Calculated properties

r²SCAN run on monoclinic TmP5O14 (C2/c) finished: average volume per atom = 13 Å3/atom [experiment: volume = 12.58 Å³/atom (diffraction)]
r2SCAN+U+rVV10 run on trigonal rubidium thallium manganese bromide (RbTlMnBr6) (P-31c) finished: heat of formation = -1.0 eV/atom
r²SCAN run on orthorhombic Rh2SiSb (Pmc2_1) finished: electric field gradient V_zz at Si = 5.99 ×10²¹ V/m², η of the EFG at Si = 0.54, electric field gradient V_zz at Sb = -10.3 ×10²¹ V/m², η of the EFG at Sb = 0.85, magnitude of C_Q(Sb) = 135 MHz, max. NQR freq. (Sb) = 36.5 MHz
r2SCAN+U run on trigonal rubidium calcium plutonium chloride (RbCaPuCl6) (P-31c) finished: average volume per atom = 35 Å3/atom